crystal	symmetry	theory	remark	result	observed
ordered In0.5Ga0.5Se	C2/m	r2SCAN+D3(BJ)	-	hole effective mass (harmonic mean over directions) 0.295 m₀	-
α-molybdic anhydride	-	rev-vdW-DF2	-	hole effective mass (harmonic mean over directions) 1.663 m₀	-
Y7InO12	Pm	DFT-PBEsol	-	hole effective mass (harmonic mean over directions) 1.173 m₀	-
ordered GaP0.4As0.6	Imm2	DFT (LDA)	-	hole effective mass (harmonic mean over directions) 0.110 m₀	-
3R-MoSe2	R3m	r2SCAN+D3(BJ)	-	hole effective mass (harmonic mean over directions) 0.897 m₀	MoSe2 (P63/mmc): hole mass = 0.6 m_e (monolayer, 80 K, micro-ARPES)
Cd3Zn2S3Se2	R3m	DFT-PBEsol	-	hole effective mass (harmonic mean over directions) 0.246 m₀	-
NaLiBa2Pd2H6	P-3m1	WC	-	hole effective mass (harmonic mean over directions) 0.530 m₀; formation energy referenced to the P63/mmc phases of NaBaPdH3 and LiBaPdH3 -0.275 meV per atom	-
MgCdZn6O8 (magnesium cadmium zinc oxide)	Cm	PBE+D3(BJ)	-	hole effective mass (harmonic mean over directions) 0.546 m₀; formation energy referenced to the Cm phases of CdZn3O4 and MgZn3O4 3.992 meV per atom	-
Tl2Ti2AsPSe10	Cm	DFT-PBEsol	doubtful	hole effective mass (harmonic mean over directions) 1.216 m₀	-
YIn3Ga3AlN8	Pm	DFT-PBE	-	hole effective mass (harmonic mean over directions) 0.327 m₀; formation energy referenced to the Pm phases of In4Ga3AlN8 and Y4Ga3AlN8 6.508 meV per atom	-
Mg2SnSiN4	Pc	rVV10	doubtful	hole effective mass (harmonic mean over directions) 1.998 m₀	-
Al2In2PAs2Sb	Pmm2	PBE+D3(BJ)	doubtful	hole effective mass (harmonic mean over directions) 0.344 m₀	-